DFT results

According to DFT-r2SCAN, orthorhombic lanthanum manganite (+1.6% biaxial strain in the (001) plane) has a volume per atom of 12 Å^3/atom. In the lab, unstrained LaMnO3 (Pnma) shows a volume of 12.14 Å³/atom (diffraction).

At the PET-OMat-S (machine-learned potential) level, the zirconium vanadium nitride ZrVN2 (Pmm2) (remark: without LO-TO splitting) shows a top zone-centre optical mode of 572 cm⁻¹.

According to MACE-MPA-0 (machine-learned potential), WGeSiO6 (P2) (+1.5% uniaxial strain along [001]) has a strain energy of 0.393 meV atom⁻¹ and a uniaxial stress (tension positive) of 0.514 GPa.

At the WC level, Cd2SnSiN4 (Pc) (+1.5% shear strain between [010] and [001]) shows a directionally averaged hole effective mass (harmonic mean) of 0.421 m_0.